Calculated properties

B1 yttrium monosulphide by SCAN => atomic volume 21 Å^3/atom [observed: volume 20.65 Å³/atom (diffraction)]
PtCuAl [P3m1], at 9 GPa by r2SCAN => atomic volume 13 Å^3/atom
GeSiO4 [I-4] by PBE => atomic volume 16 Å^3/atom
HfZrN2 [P4mm] by PBEsol => atomic volume 12 Å^3/atom
Co3NiFe4 [Im-3m], -4.5% uniaxial strain along [001] by EAM (force field) => atomic volume 11 Å^3/atom
B2 cobalt monoaluminide, at 10 GPa by revPBE => atomic volume 11 Å^3/atom
AuGaSe2 [P3m1], at 1 GPa by PBE => atomic volume 26 Å^3/atom
CuAu-type InGaP2 by PBEsol+D3(BJ) => atomic volume 22 Å^3/atom
Hf3Ni2Si3 [Cmcm], +1.5% biaxial strain in the (001) plane by PET-OMat-S (machine-learned potential) => atomic volume 16 Å^3/atom [observed: unstrained Hf3Ni2Si3 (Cmcm): volume 15.35 Å³/atom (diffraction)]
TlPbI3 [Pm-3m] by PBE => atomic volume 51 Å^3/atom [observed: TlPbI3 (Cmcm): volume 40.81 Å³/atom (diffraction)]
Au2PdIn [Pmmm] by PET-OMat-S (machine-learned potential) => atomic volume 18 Å^3/atom
RbLiAu2 [P4/mmm] by BLYP => atomic volume 26 Å^3/atom